Computed values

r2SCAN+rVV10 predicts that WO2Cl2 (Pmc21) (-2% biaxial strain in the (100) plane) (remark: without LO-TO splitting) has a highest phonon wavenumber at q = 0 (without LO–TO splitting) of 1039 cm^-1.

PET-OMat-S (machine-learned potential) predicts that Sn3Si11 (I-4m2) has a cell volume per atom of 23.3 Å3/atom.

DFT-r2SCAN gives Sr4As (Pm-3m) a D$_{calc}$ of 2.967 g/cm^3, an average distance from each atom to its closest neighbor of 3.355 angstrom, an a of 6.198 angstrom and an average first-shell bond length around the Sr site of 3.954 angstrom.

DFT-HSE06 predicts that Ta$_{2}$Si (ditantalum silicide) (P$\bar{3}$m1) (-1% biaxial strain in the (10-10) plane) has a min. optical phonon freq. at Γ (imag. as negative) of 117.8 cm^-1.

HSE06+BSE gives NiAs-type magnesium telluride (P6$_{3}$/mmc) a refractive index at 589 nm including excitonic effects of 3.457.

HSE06+D3 predicts that CuC$_{2}$N$_{3}$ (copper(I) dicyanamide) (Cmcm) (-2% biaxial strain in the (001) plane) has a cell volume per atom of 14.0 Å3/atom.

DFT-HSE06 gives ordered In$_{0.25}$Al$_{0.75}$As$_{0.5}$Sb$_{0.5}$ (R3m) (-3% biaxial strain in the (0001) plane) a lattice strain perpendicular to the (0001) planes of 1.647 %.

PET-MAD-S 1.6 (machine-learned potential) gives BaS (R3m) a cell volume per atom of 32.8 Å3/atom. As measured, BaS (Fm-3m) has a volume of 32.58 Å³/atom (diffraction).